Calculated properties

| formula | symmetry | case | functional | remark | result | experiment |
|---|---|---|---|---|---|---|
| CuCo2Nb3 | P-3m1 | [11-20] axis strained uniaxially by -1% | MACE-MPA-0 (machine-learned potential) | - | minimum optical phonon frequency ω_min at the Γ point (imaginary modes negative) 76.44 cm-1 | - |
| Al2Ga2Ca2Se7S | Pm | - | r²SCAN | - | avg. distance from S to its 2 NNs 2.319 Å; avg. distance from Se to its 2 NNs 2.405 Å | - |
| Mo3N2 | R-3m | - | HSE | - | minimum optical phonon frequency ω_min at the Γ point (imaginary modes negative) 115.3 cm-1 | - |
| InScO | R-3m | - | HISS | - | cell volume per atom 18 Å³ per atom | - |
| BiYLi2Te4 | P2/m | - | GGA-PBEsol | - | minimum optical phonon frequency ω_min at the Γ point (imaginary modes negative) 32.03 cm-1; average high-frequency dielectric constant 12.28; directionally averaged long-wavelength refractive index 3.504 | - |
| rutile stannic oxide | P4_2/mnm | +1.5% biaxial strain parallel to (100) | GGA-PBEsol | - | minimum optical phonon frequency ω_min at the Γ point (imaginary modes negative) 110.1 cm-1; mean phonon thermal conductivity κph at a temperature of 300 K 34.75 W/(m K); κL perpendicular to c at 300 K 30.12 W/(m K); κph ∥ c at 300 K 43.99 W/(m K); orientation-averaged phonon thermal conductivity at 300 K for isotopically pure material 36.39 W/(m K) | unstrained SnO2 (P42/mnm): thermal conductivity 30.3 W/(m K) (ceramic, 311 K, 98% SnO2, bulk density 6.62 g/cm3); unstrained SnO2 (rutile, P42/mnm): thermal conductivity 55 W/(m K) (in the basal plane); unstrained SnO2 (tetragonal, P42/mnm): thermal conductivity 51.4 W/(m K) (single crystal, along c, 298 K, laser flash) |
| RbRhSe2 | R-3m | - | GGA-PBEsol | - | incompressibility 59 GPa | - |
| Ru3Pt | Pm-3m | same cell size and shape as PtCu3 | r²SCAN | - | electron-phonon coupling strength λ 0.447; electronic mean free path ℓ at 300 K 8.531 nm | - |
| CdMnTe2 | Pmm2 | - | GGA-PBEsol | not the ground state | cell volume per atom 32 Å³ per atom | - |
| NiFe5 | P4/mmm | under uniaxial strain of +3% in the [001] direction, other dimensions fixed | GGA-PBEsol | not the ground state | total magnetic moment per atom 2.1 μ_B/atom | - |
| InGaB2N4 | R3m | - | r²SCAN | - | crystallographic density Dx 5.737 g/cc; mean nearest-neighbour distance 1.689 Å; unit cell dimension a 2.966 Å; c 29.89 Å; average nearest-neighbor distance at the 4-coordinate B site 1.717 Å | - |
| AlKSeTe | I2_12_12_1 | - | DD-r²SCANH | - | computed band gap Eg 4.2 eV | - |
| Ca4N2ClI | P-6m2 | - | MACE-MPA-0+D3(BJ) (machine-learned potential) | - | formation energy from the elements -1.6 eV atom⁻¹ | - |
| silicon diselenide | I-42d | - | PET-OMat-S (machine-learned potential) | - | cell volume per atom 28 Å³ per atom | SiSe2 (Ibam): volume 28.28 Å³/atom (diffraction) |
| ordered Ba0.75Ca0.25Se | P4/mmm | - | GGA-PBEsol | - | ε(0) 22 | - |
| GaN | P42/mnm | - | r²SCAN | - | computed Eg^dir 2.349 eV | GaN (wurtzite, P63mc): band gap 3.5 eV |